intermetallic TaNbRh4Al6 in I4/mmm, tetragonal; r²SCAN; electronic DOS in a window of about ±0.4 eV centered on the Fermi energy: 0.345 states/eV per atom; largest normal-mode wavenumber at the simulation cell's Brillouin-zone center: 403.2 1/cm; ΔE_mix vs. P4/mmm NbRh2Al3 and P4/mmm TaRh2Al3: 2.139 meV per atom
intermetallic BaAu2Ni in R-3m, rhombohedral; MS-B86bl; cell volume per atom: 24 A^3/atom
tetragonal SrTiO3 in I4/mcm, -1% uniaxial strain along [100]; rigid-ion Morse (force field); cell volume per atom: 12 A^3/atom; vs experimental value: unstrained SrTiO3 (I4/mcm): volume = 11.84 Å³/atom (diffraction)
GeSi2 in I-4m2; HSE06; calculated direct band gap: 1.179 eV